Simulation summary

1. Mg3Hg3Zn2Se8 [Cmm2, no. 35]: PBEsol average electron effective mass 0.07 m0
2. FeCo2CSn [P4/mmm, no. 123]: PBE net spin moment 0.52 μ_B/atom
3. SiSSe [P3m1, no. 156]: PBE+D3(BJ) (remark: doubtful) elastic tensor component C11 182.7 GPa
4. RuRhTi2 [P4/mmm, no. 123]: PET-OMat-S (machine-learned potential) mean atomic volume 14.8 Å3/atom
5. BiSb3Te6 [R3m, no. 160]: revPBE+D3 mean atomic volume 33.6 Å3/atom
6. HfSi [Pm-3m]: optB88-vdW (remark: doubtful) average band velocity magnitude at E_F 3.180 10⁵ m/s
7. rock-salt TaC [Fm-3m]: PBEsol mean atomic volume 11.0 Å3/atom; vs lab value: volume 11.04 Å³/atom (diffraction)
8. HfSSe, two-dimensional (2D) nanosheet: r²SCAN (remark: doubtful) CBM depth below vacuum 4.91 eV